Neutral Cᵢ in Sc₄Ru₃Co in I4/mmm, no. 139 (32-atom cell, from the pure elements) was studied in r²SCAN+rVV10+SOC (remark: doubtful: it includes the strain energy of another functional's geometry), where its defect formation energy equals -0.20 eV. The (11-20) surface of CsZnAs in P-6m2 (8.4 Å film) was studied in HSE06 hybrid DFT, where its surface energy equals 0.29 J/m2. Within r2SCAN meta-GGA, a (010) slab of SrInSn₄ in Immm, no. 71 (14.0 Å film) is found to have a density of states within about 0.2 eV of the Fermi level of 0.411 states/eV per atom. The (110) surface of SrCaGe in F-43m (13.0 Å film) was studied in PBEsol+D3(BJ), where its electron affinity equals 2.27 eV. Zr4Cu3 in I4/mmm was studied in EAM (force field), where its bulk modulus equals 88 GPa. The (100) surface of Nb3AsP2 in Fdd2 (7.1 Å film) was studied in DFT-LDA (remark: doubtful: it includes the strain energy of another functional's geometry), where its surface energy equals 2.52 J/m2. Within SOGGA, a (001) slab of LaNiSnSi in Cmcm, no. 63 (4.3 Å film) is found to have a work function of 4.01 eV. TiIr₂In in I4/mmm, no. 139 was studied in PET-OMat-S (machine-learned potential), where its shear modulus (Hill average) equals 79.96 GPa, its Young's modulus (Hill average) equals 212.4 GPa, its elastic constant C11 equals 269.7 GPa, its elastic constant C12 equals 163.8 GPa, its elastic constant C13 equals 175.9 GPa and its elastic constant C33 equals 284.5 GPa. Y substituting for Ru in SrRu2O6 in P-31m (16.7% Y) was studied in HSE06 hybrid DFT, where its calculated widest gap near the Fermi level equals 1.343 eV, its calculated gap between filled and empty levels equals 0.000 eV, its net spin moment of the cell equals 1 μB and its largest spin moment on one atom equals 2.005 μB. When undoped SrRu2O6 (P-31m) is measured, the band gap is 0.4 eV (single crystal, 10 K, Ru L3 RIXS). Neutral Va_Se (next to 2 Pt and 1 Te) in a sheet of PtTeSe₄ (36-atom cell) was studied in r2SCAN meta-GGA, where its electron affinity equals 4.95 eV. A (010) slab of Y₂CuAl₃ in Cm, no. 8 (11.1 Å film) was studied in r2SCAN meta-GGA, where its surface energy equals 1.41 J/m2. Within r²SCAN+D3(BJ), a two-dimensional (2D) nanosheet of zirconium tetrafluoride in Ccce, no. 68 (3 layers) is found to have an electron affinity of 4.08 eV. Within DFT-LDA, a (110) slab of TlCuZrSe₃ in Cmcm, no. 63 (7.4 Å film) is found to have an electron affinity of 4.19 eV. Within HSE06 hybrid DFT, a (110) slab of ScAuZnIn in F4̄3m, no. 216 (11.7 Å film) is found to have a work function of 4.25 eV. Within r2SCAN meta-GGA, the (100) surface of TaRuCo2 in I4/mmm (3.7 Å film) is found to have a net moment of 0.68 μB/atom. Within DFT (PBEsol), Sr₆N₂BiSb in Fm3̄m, no. 225 is found to have a bulk modulus of 49 GPa. Neutral Va_H in RbGaBiH in P3m1, no. 156 (36-atom cell) was studied in DFT-LDA (remark: doubtful: the moment doesn't fit the electron count, so bands are partly filled on this k-mesh), where its net spin moment of the cell equals 0.500 μB and its largest spin moment on one atom equals 0.195 μB. Se_P in filled skutterudite YFe₄P₁₂ (4.17% Se) was studied in HSE06 hybrid DFT, where its density of states within about 0.4 eV of the Fermi level equals 0.165 states/eV per atom. Within DFT-LDA, neutral Nᵢ in Ti₂VMo₅N₄ in Pmm2, no. 25 (24-atom cell) is found to have a density of states within about 0.4 eV of the Fermi level of 0.542 states/eV per atom. The (100) surface of VPdAu in I4mm (11.0 Å film) was studied in r²SCAN+D3(BJ), where its density of states within about 0.2 eV of the Fermi level equals 0.899 states/eV per atom. In_Ge (site 1 of 6) in SnGe₁₅ in P4̄2m, no. 111 (6.67% In) was studied in DFT-LDA, where its density of states within about 0.4 eV of the Fermi level equals 0.160 states/eV per atom. Within SOGGA, a (001) slab of Sr₂Sn in Pnma, no. 62 (20.0 Å film) is found to have a calculated band gap of 0.15 eV. Within r²SCAN+D4, a (112̄0) slab of InGa₃P₃As in R3m, no. 160 (7.9 Å film) is found to have an ionization energy of 5.44 eV. Within r2SCAN meta-GGA, LaYTe2O2 in Aea2 is found to have an energy of formation of -2.56 eV/atom.